* Li2O (Fm-3m): vdW-DF3-opt2 G_iso 72.8 GPa, aggregate Young's modulus 169 GPa, isotropic Poisson's ratio 0.162, second-order elastic constant C11 210 GPa, second-order elastic constant C12 20.4 GPa, second-order elastic constant C13 20.4 GPa [experiment: Young's modulus 140 GPa (ceramic), C11 216 GPa, C12 21.5 GPa (300 K, inelastic neutron scattering)]
* Li₆Rb₅B₁₁O₂₂ (C2): r2SCAN+rVV10 mean atomic volume 12.1 Å³ per atom [experiment: volume 12.34 Å³/atom (153 K, diffraction)]
* Cs2ZnGe3Te8 (P212121): revPBE (remark: it relaxed far from the starting structure) E_form -0.45 eV per atom
* scheelite-type strontium tungstate, based on the r2SCAN crystal structure: CAM-B3LYP calculated minimum direct band gap 9.29 eV
* Mn3Sn (P63/mmc): LAK mean atomic volume 18.0 Å³ per atom [experiment: volume 15.77 Å³/atom (diffraction)]
* OsTe2 (Pa-3): SCAN a-axis lattice constant 6.385 angstrom [experiment: a = 6.382 Å (pyrite type)]
* monoclinic hafnium oxide: MS2 E_form -3.57 eV per atom [experiment: formation enthalpy -3.9547 eV/atom (monoclinic, 298 K)]
* parawollastonite-type cadmium metasilicate: RPBE a-axis lattice constant 7.122 angstrom, lattice constant b 7.464 angstrom, c-axis lattice parameter 15.643 angstrom, β 95.44 deg [experiment: a = 6.946, b = 7.256, c = 15.07 Å (on the paper's own axes)]
* B20 cobalt monosilicide (P2₁3), based on the r2SCAN crystal structure: RPA energy required to separate the solid into free neutral atoms 4.81 eV per atom
* A15 niobium-germanium: optB86b-vdW mean atomic volume 16.9 Å³ per atom [experiment: volume 17.25 Å³/atom (diffraction)]
* In₂Ag₂GeSe₆ (Cc): DFT-r2SCAN E_form -0.47 eV per atom
* manganese orthosilicate olivine: RPBE bulk modulus K 49 GPa [experiment: bulk modulus 128.8 GPa (olivine, single crystal, 298 K, adiabatic, Hill average of single-crystal constants, resonance)]
* tetraberyllium boride (P4/nmm): DFT-HSE06 G_iso 161 GPa, aggregate Young's modulus 351 GPa, isotropic Poisson's ratio 0.0884, second-order elastic constant C11 389 GPa, second-order elastic constant C12 -12.2 GPa, second-order elastic constant C13 50.3 GPa [experiment: shear modulus 135 GPa (ceramic, contains BeO and BeB2 impurities, some porosity), Poisson's ratio 0.094 (ceramic, 1.5% voids)]
* α-titanium silicon carbide: B3LYP Debye characteristic temperature 802 K [experiment: Debye temperature 663 K (312 MAX phase, calorimetric)]
* cubic rubidium hexabromotellurate: MS2 a-axis lattice constant 10.872 angstrom [experiment: a = 10.713 Å (X-ray diffraction)]
* half-Heusler BiPdLa: BLYP a-axis lattice constant 7.103 angstrom [experiment: a = 6.82 Å]
* yttrium nickel borocarbide (I4/mmm): HSE06+D3 mean atomic volume 10.3 Å³ per atom
* Hg₃Tl₂Se₄ (C2/c): DFT-r2SCAN calculated bandgap 1.49 eV [experiment: optical gap 1.57 eV (at an unstated temperature)]
* half-Heusler titanium cobalt antimonide (F4̄3m): DFT-PBEsol mean atomic volume 16.4 Å³ per atom
* lithium metagermanate (Cmc2₁): r2SCAN0 (remark: without LO-TO splitting) highest phonon wavenumber at q = 0 (without LO–TO splitting) 846 cm⁻¹
* B2 YMg (Pm-3m): revPBE+D3 bulk modulus K 42 GPa [experiment: bulk modulus 42 GPa (Voigt average from measured stiffnesses)]
* B1 potassium iodide: DFT-r2SCAN mean atomic volume 44.6 Å³ per atom [experiment: volume 43.78 Å³/atom (diffraction)]
* CdCl2-type cobalt chloride: RPBE (remark: it relaxed far from the starting structure) Co spin moment 2.55 Bohr magnetons [experiment: ordered moment 3.1 μB (rhombohedral, for Co, neutron diffraction)]
* Cu₂CeSi₂ (I4/mmm): OFR2 a-axis lattice constant 4.051 angstrom, c-axis lattice parameter 9.707 angstrom [experiment: a = 4.105, c = 9.933 Å (ThCr2Si2 type)]
* K3GdF6 (P21/c): r2SCAN+D4 a-axis lattice constant 6.318 angstrom, lattice constant b 6.601 angstrom, c-axis lattice parameter 10.815 angstrom, β 123.96 deg [experiment: a = 6.376, b = 6.592 Å (single crystal, single-crystal X-ray diffraction, on the paper's own axes)]
* Pd2Si (P-62m): AM05 magnetic moment 0.00 μB per atom
* MgTe₂O₅ (Pbcn): RPBE mean atomic volume 16.0 Å³ per atom [experiment: volume 14.44 Å³/atom (295 K, diffraction)]
* γ-titanium aluminide (P4/mmm): DFT-r2SCAN (remark: in its own antiferromagnetic order) magnetic moment 0.00 μB per atom
* Ti₃Nd₂BaO₁₀ (P2₁/m): r2SCAN+D3 (remark: it relaxed far from the starting structure) static dielectric constant 67.0 [experiment: Ti3Nd2BaO10 (phase not stated): static permittivity 60 (ceramic, at 4.2 GHz)]
* orthoferrite SmFeO₃: r2SCAN+U (remark: 4f levels left out) calculated bandgap 2.67 eV [experiment: optical gap 2.06 eV]
* ZnYCsSe₃ (Cmcm): DFT-PBEsol a-axis lattice constant 4.099 angstrom, lattice constant b 15.799 angstrom, c-axis lattice parameter 10.813 angstrom [experiment: a = 4.141, b = 15.815, c = 10.928 Å (153 K, diffraction, on the paper's own axes)]
* spinel CdIn2O4 (Fd-3m): PBE+D3 mean atomic volume 14.2 Å³ per atom [experiment: volume 13.75 Å³/atom (diffraction)]